Sn5SSe4 (space group C2/m) by SevenNet-0 (machine-learned potential) -> atomic volume 27 Å3/atom
Ni2AuZn (space group P4/mmm, no. 123), 7.5 GPa by MVS -> total magnetic moment per atom 0.2 μB per atom
C8H8N4O2 (space group P21/c, no. 14), 0.5 GPa by r2SCAN+D3(BJ) -> atomic volume 8 Å3/atom [experiment: C8H8N4O2 (P21/c) at ambient pressure: volume = 8.95 Å³/atom (100 K, diffraction)]
ilmenite CdSnO3, uniaxial strain ∥ [1-100]: +2.4%, transverse dimensions constant by HSE06 -> calculated direct band gap 2.727 eV, energy relative to the unstrained structure 6.242 meV per atom, longitudinal stress in uniaxial tension (+) or compression (−) 6.298 GPa [experiment: unstrained CdSnO3 (ilmenite, R-3): band gap = 3.07 eV]